First-principles data

Co10GaB3 (space group Fm-3m, #225), pH: 1 by a Pourbaix diagram (r²SCAN, with tabulated energies of ions and oxides) → thermodynamic driving force for aqueous decomposition at pH 1 and a potential of 0.3 V 1.95 eV per atom, proportion of atoms other than O and H forming aqueous or gaseous species at 0.3 V and pH 1 100 %, volume of oxygen-bearing solid decomposition products relative to the original volume at 0.3 V and pH 1 0.0